Computed values

| Crystal | Symmetry | Case | Method | Atomic volume [Å3/atom] | lab value |
|---|---|---|---|---|---|
| C₄NbTa₂V | Pmm2 | uniaxial strain ∥ [100]: -2.25% | DFT (PBEsol) | 10.4 | - |
| CuPt-ordered In₀.₅Ga₀.₅P | R3m | - | revPBE+D3(BJ) | 22.9 | - |
| monoclinic NaNiO₂ | - | - | DFT (PBEsol) | 9.8 | volume 9.98 Å³/atom (diffraction) |
| TaP | P-6m2 | -0.75% biaxial strain in the (11-20) plane | DFT (PBE) | 15.8 | - |
| CuAl3 | P4/mmm | - | WC | 14.7 | - |
| AsGa₃P₂ | Imm2 | - | PBEsol+D3 | 21.0 | - |
| MoSSe | P6̄m2 | +3% equibiaxial strain in (0001) | PBE+D3(BJ) | 19.4 | - |
| Al₂NP | R3m | Pm chemical order, 50% hetero-pairs | r2SCAN+D3(BJ) | 14.8 | - |
| Al₆MoNb | Cmmm | - | MACE-MPA-0 (machine-learned potential) | 15.1 | - |
| BaO₃Te | P2₁/m | - | SevenNet-l3i5 (machine-learned potential) | 19.6 | volume 18.76 Å³/atom (diffraction) |
| WMo2ReS8 | Pmm2 | +3% uniaxial strain along [100] | r2SCAN+D3(BJ) | 18.1 | - |
| AlSe₆Sr₂Ta | C2/m | - | DFT (PBEsol) | 24.5 | - |